r2SCAN predicts that tetragonal Ruddlesden-Popper Sr3Hf2O7 (I4/mmm) has a volume per atom of 14.7 Å^3/atom.

PBE gives hcp ruthenium a volume per atom of 13.8 Å^3/atom. In experiments on it, the volume is 13.57 Å³/atom (diffraction).

PBEsol gives Zr2NO (R-3m) a volume per atom of 11.8 Å^3/atom.

MACE-MPA-0 (machine-learned potential) predicts that Ga2AlBAs4 (Pm) has a volume per atom of 21.2 Å^3/atom.

r2SCAN predicts that B1 magnesium oxide (under uniaxial strain of -1.6% in the [111] direction) has a volume per atom of 9.1 Å^3/atom. Experiment gives unstrained MgO (Fm-3m) a volume of 9.34 Å³/atom (296 K, diffraction).

PBEsol gives roquesite (copper indium sulfide) a volume per atom of 20.8 Å^3/atom. As measured, CuInS2 (I-42d) has a volume of 21.04 Å³/atom (diffraction).

PET-OMat-S (machine-learned potential) predicts that Zr4Nb2C3N3 (P3m1) has a volume per atom of 12.1 Å^3/atom.

PBEsol gives Na5LiS6 (Amm2) (+0.8% biaxial strain in the (010) plane) a volume per atom of 21.3 Å^3/atom.

PBE predicts that CoNiAl2 (Pmm2) has a volume per atom of 12.4 Å^3/atom.

AM05 predicts that AuCu3 (P-6m2) has a volume per atom of 13.1 Å^3/atom. In the lab, AuCu3 (Pm-3m) shows a volume of 13.08 Å³/atom (diffraction).

PET-OMAD-S (machine-learned potential) gives Hf2ZrTiSi4 (Pm) (-0.75% equibiaxial strain in (100)) a volume per atom of 16.2 Å^3/atom.

MACE-MPA-0+D3(BJ) (machine-learned potential) gives La2TiBiO6 (R3) a volume per atom of 16.0 Å^3/atom.

PET-OMat-S (machine-learned potential) predicts that TiTa2Co9 (P4/mmm) (at p = 5 GPa) has a volume per atom of 11.6 Å^3/atom.

PBEsol gives Sr2ZrSnO6 (Amm2) a volume per atom of 13.8 Å^3/atom.

PET-OMAD-S (machine-learned potential) predicts that 3C-silver has a volume per atom of 16.6 Å^3/atom. When Ag (Fm-3m) is measured, the volume is 17.06 Å³/atom (diffraction).

PBE gives Pb4Ti2Sb2O13 (Imm2) (-0.75% equibiaxial strain in (100)) a volume per atom of 13.9 Å^3/atom.